Calculated properties

| Formula | Space group | System | Method | Remark | Result | experimental value |
|---|---|---|---|---|---|---|
| Bi2Se3O10 | C2/c | - | MGGAC | - | calculated max. energy gap near EF 4.278 eV; calculated E_gap (HOMO-LUMO) 4.278 eV | - |
| FrCuCl3 | C2/c | - | CAM-B3LYP | doubtful | calculated max. energy gap near EF 5.733 eV | - |
| GaAl5P5As | Pm | point defect Li_{i}^{0}, 24-atom supercell | HSE06 hybrid DFT | - | calculated max. energy gap near EF 1.924 eV; calculated E_gap (HOMO-LUMO) 0.000 eV | - |
| MgZnSeTe | R3m | point defect Sb_{Se}, 1/7 substitution | DFT (PBEsol) | - | calculated max. energy gap near EF 1.250 eV; calculated E_gap (HOMO-LUMO) 0.000 eV | - |
| Sr2HgO2Br2 | C2/m | point defect v_{Sr}^{0}, 28-atom supercell | HSE06 hybrid DFT | - | calculated max. energy gap near EF 2.587 eV; calculated E_gap (HOMO-LUMO) 1.466 eV; net spin magnetic moment per cell 2 Bohr magnetons; maximum spin magnetic moment on a single atom 0.818 Bohr magnetons | - |
| GaN | P42/mnm | point defect In_{Ga}, 1/16 substitution | r2SCAN50 | - | calculated max. energy gap near EF 5.838 eV; calculated E_gap (HOMO-LUMO) 5.838 eV | undoped GaN (adamantine): band gap 3.4 eV (300 K) |
| Bi2InS4Cl | C2/m | - | RS-DDH | - | calculated max. energy gap near EF 2.435 eV; calculated E_gap (HOMO-LUMO) 2.435 eV | - |
| Mg3VO4 | P2/c | neutral antisite vanadium on the magnesium sublattice (site 2 of 3), 32-atom supercell | evGW0@r2SCAN | - | calculated max. energy gap near EF 2.926 eV; calculated E_gap (HOMO-LUMO) 2.926 eV | - |
| ordered Hg0.6Zn0.4Te | F222 | point defect As_{Te} (site 2 of 3), 1/15 substitution | HSE06 hybrid DFT | - | calculated max. energy gap near EF 0.561 eV; calculated E_gap (HOMO-LUMO) 0.000 eV | - |
| ordered GaP0.375As0.625 | Cm | - | HSE06 hybrid DFT | - | calculated max. energy gap near EF 1.849 eV; calculated E_gap (HOMO-LUMO) 1.849 eV | - |
| In6AlPAs6 | Imm2 | point defect v_{In}^{0} (site 1 of 3), 28-atom supercell | HSE06 hybrid DFT | doubtful: the moment doesn't fit the electron count, so bands are partly filled on this k-mesh | calculated max. energy gap near EF 0.222 eV; calculated E_gap (HOMO-LUMO) 0.000 eV; net spin magnetic moment per cell 0.750 Bohr magnetons; maximum spin magnetic moment on a single atom 0.197 Bohr magnetons | - |
| ordered BaSe0.5Te0.5 | Pmmn | point defect Cl_{Se}, 1/8 substitution | HSE06 hybrid DFT | - | calculated max. energy gap near EF 2.322 eV; calculated E_gap (HOMO-LUMO) 0.000 eV | - |
| GeAs2Te4 | R-3m | - | HSE06 hybrid DFT | - | calculated max. energy gap near EF 0.473 eV; calculated E_gap (HOMO-LUMO) 0.473 eV | - |
| Pb2Sn4Se5Te | P3m1 | point defect Sb_{Sn} (site 2 of 4), 1/12 substitution | HSE06 hybrid DFT | - | calculated max. energy gap near EF 0.408 eV; calculated E_gap (HOMO-LUMO) 0.000 eV | - |
| InAl2N2P | Cm | point defect As_{N} (site 3 of 4), 1/12 substitution | HSE06 hybrid DFT | - | calculated max. energy gap near EF 1.114 eV; calculated E_gap (HOMO-LUMO) 1.114 eV | - |
| In3GaSe2S2 | Pm | point defect Ga_{In}^{0} (next to 1 In, 1 S and 2 Se), 32-atom supercell | SOGGA | - | calculated max. energy gap near EF 0.561 eV; calculated E_gap (HOMO-LUMO) 0.561 eV | - |
| Cs2AuAs | Cmcm | point defect v_{Cs}^{0}, 32-atom supercell | HSE06 hybrid DFT | doubtful: the moment doesn't fit the electron count, so bands are partly filled on this k-mesh | calculated max. energy gap near EF 1.331 eV; calculated E_gap (HOMO-LUMO) 0.000 eV; net spin magnetic moment per cell 0.676 Bohr magnetons; maximum spin magnetic moment on a single atom 0.156 Bohr magnetons | - |
| ferroelectric LiNbO3 | R3c | Sb substituting for Li, 1 in 8 | PBE0-1/3 | doubtful: the moment doesn't fit the electron count, so bands are partly filled on this k-mesh | calculated max. energy gap near EF 2.865 eV; calculated E_gap (HOMO-LUMO) 0.000 eV; net spin magnetic moment per cell 0.750 Bohr magnetons; maximum spin magnetic moment on a single atom 0.179 Bohr magnetons | undoped LiNbO3 (R3c): band gap 3.9 eV |
| Zn2SnSiN4 | Pmn21 | Bi substituting for Si, 1 in 4 | DSH | - | calculated max. energy gap near EF 0.965 eV; calculated E_gap (HOMO-LUMO) 0.632 eV; net spin magnetic moment per cell 1 Bohr magnetons; maximum spin magnetic moment on a single atom 0.212 Bohr magnetons | - |
| ordered Sn0.1875Ge0.1875Si0.625 | Cm | - | HSE06 hybrid DFT | - | calculated max. energy gap near EF 0.572 eV; calculated E_gap (HOMO-LUMO) 0.572 eV | - |
| InGa3P2As2 | Amm2 | - | HSE06 hybrid DFT | - | calculated max. energy gap near EF 1.346 eV; calculated E_gap (HOMO-LUMO) 1.346 eV | - |
| YSc3Al4N8 | Cm | point defect v_{N}^{0} (site 6 of 8), 48-atom supercell | HSE06 hybrid DFT | - | calculated max. energy gap near EF 1.232 eV; calculated E_gap (HOMO-LUMO) 0.000 eV | - |
| HgCr2O4 | I41/amd | point defect H_{i}^{0}, 28-atom supercell | r2SCAN meta-GGA | - | calculated max. energy gap near EF 0.914 eV; calculated E_gap (HOMO-LUMO) 0.000 eV | - |
| chalcopyrite ZnSnAs2 | I-42d | point defect Ti_{Sn}, 10% Ti substitution | HSE06 hybrid DFT | - | calculated max. energy gap near EF 1.087 eV; calculated E_gap (HOMO-LUMO) 1.087 eV | undoped ZnSnAs2 (I-42d): band gap 0.7 eV |
| ZrGeO4 | C2/c | point defect Hf_{Zr}, 1/4 substitution | HSE06 hybrid DFT | - | calculated max. energy gap near EF 5.836 eV; calculated E_gap (HOMO-LUMO) 5.836 eV | - |
| KNaTeBr6 | P312 | - | HSE06+SOC | - | calculated max. energy gap near EF 2.914 eV; calculated E_gap (HOMO-LUMO) 2.914 eV | - |
| PtS2O8 | C2/m | point defect v_{O}^{0} (site 3 of 3), 33-atom supercell | rVV10 | - | calculated max. energy gap near EF 1.521 eV; calculated E_gap (HOMO-LUMO) 1.521 eV | - |
| AgCrP2S6 | P2/c | point defect Cd_{Ag}, 1/4 substitution | TASK | not the ground state | calculated max. energy gap near EF 1.313 eV; calculated E_gap (HOMO-LUMO) 0.000 eV | undoped AgCrP2S6 (P2/c): optical gap 1.32 eV (300 K, absorption onset from transmission and reflection) |
| Sc4HfTiO10 | Cm | - | HSE06 hybrid DFT | - | calculated max. energy gap near EF 5.069 eV; calculated E_gap (HOMO-LUMO) 5.069 eV | - |
| Cu2HfS2Se | P-1 | point defect As_{Se}, 1/4 substitution | TASK | - | calculated max. energy gap near EF 0.796 eV; calculated E_gap (HOMO-LUMO) 0.000 eV | - |
| Cs4HgP2 | R-3m | point defect Hg_{P}^{0}, 28-atom supercell | HSE06 hybrid DFT | - | calculated max. energy gap near EF 0.469 eV; net spin magnetic moment per cell 1 Bohr magnetons; maximum spin magnetic moment on a single atom 0.071 Bohr magnetons | - |
| delafossite AgGaO2 | R-3m | - | HSEsol | - | calculated max. energy gap near EF 1.955 eV; calculated E_gap (HOMO-LUMO) 1.955 eV | band gap 2.5 eV (3-layer polytype, powder, diffuse reflectance) |